Computed values

When ordered MoS$_{0.75}$Se$_{1.25}$ (P3m1, #156) is calculated with LDA, the calculated electronic band gap is 0.5 eV.

We ran PW91 on ordered Sn$_{0.375}$Si$_{0.125}$Ge$_{0.5}$ (P$\bar{4}$3m, #215) and found that its calculated electronic band gap is 0.0 eV.

When MgIn2N2 (R-3m) is calculated with PBEsol (remark: doubtful: the gap is so narrow that the bands may be crossed or inverted), the calculated electronic band gap is 0.1 eV.

When Sn$_3$TiS$_5$Se$_3$ (P3m1, #156) is calculated with HSEsol, the calculated electronic band gap is 1.0 eV.

We ran PBE on CuPt-ordered InSb$_{0.5}$As$_{0.5}$ ((0001) in-plane biaxial strain of -2.4%) and found that its calculated electronic band gap is 0.0 eV. Experiment gives InSb0.5As0.5 (alloy, zinc blende, F-43m) a band gap of 0.11 eV (film, 5 K, magneto-infrared transmission).

When La$_2$ReO$_5$ (I4/m, #87) is calculated with HSE06@PBE, the calculated electronic band gap is 2.3 eV.

We ran HSE06@PBE on hexagonal La2O2S (P-3m1) (+2.4% uniaxial strain along [0001], other dimensions held) and found that its calculated electronic band gap is 4.3 eV.

When Na$_2$TaNbO$_6$ (Fm$\bar{3}$m, #225) is calculated with LAK, the calculated electronic band gap is 2.5 eV.

We ran LDA on Cu$_4$GeSiSb$_4$ (Amm2, #38) and found that its calculated electronic band gap is 0.0 eV.

We ran HSE06 on Zn$_3$In$_2$S$_6$ (P3m1, #156) (+0.75% [1$\bar{1}$00] uniaxial strain) and found that its calculated electronic band gap is 0.8 eV. In experiments on unstrained Zn3In2S6 (P3m1), the band gap is 2.8 eV (optical absorption).

When NaBiO$_2$ (C2/c, #15) is calculated with HSE06, the calculated electronic band gap is 2.0 eV.

When WMoS$_2$Te$_2$ (P3m1, #156) ((0001) in-plane biaxial strain of -2%) is calculated with LDA, the calculated electronic band gap is 0.0 eV.

When GaAl2As2Sb (Cm) is calculated with GW (G0W0@PBE), the calculated electronic band gap is 1.4 eV.

When thortveitite-type Cd2As2O7 (C2/m) (-3.6% uniaxial strain along [001]) is calculated with PBEsol, the calculated electronic band gap is 1.6 eV.

When HfO2 (P42/nmc) is calculated with GW (G0W0@LDA), the calculated electronic band gap is 6.4 eV. In experiments on HfO2 (phase not stated), the band gap is 5.8 eV (approximate value).

We ran PBE on AuIn$_8$Sb (C222, #21) (at the lattice parameters of AuSn$_8$Sb) and found that its calculated electronic band gap is 0.0 eV.

When Pb$_5$SSe$_2$Te$_2$ (R3m, #160) ((0001) in-plane biaxial strain of -1.2%) is calculated with PBEsol, the calculated electronic band gap is 0.2 eV.

When HgAsNI$_2$ (Amm2, #38) (external pressure of 3 GPa) is calculated with HSE06@PBE, the calculated electronic band gap is 1.6 eV.

When CPb3 (P-4m2) (+3% biaxial strain in the (001) plane) is calculated with rSCAN, the calculated electronic band gap is 0.0 eV.

We ran PBE+D3(BJ) on Sn$_3$TiS$_4$Se$_4$ (P3m1, #156) and found that its calculated electronic band gap is 0.3 eV.

We ran HSE06@PBE on double perovskite Ba2YBiO6 (Fm-3m) (on the lattice of Ba2YNbO6) and found that its calculated electronic band gap is 4.1 eV.

We ran HSE06@PBE on Cd4SiS6 (Cc) and found that its calculated electronic band gap is 2.5 eV. In the lab, Cd4SiS6 (Cc) shows a band gap of 2.75 eV (monoclinic).

When Ti2N2O (Cmc21) (-4.5% uniaxial strain along [100], other dimensions held) is calculated with vdW-DF-cx, the calculated electronic band gap is 2.2 eV.

We ran HSE06@PBE on ordered Ge$_{1.5}$Si$_{1.5}$N$_4$ (C2, #5) and found that its calculated electronic band gap is 4.5 eV.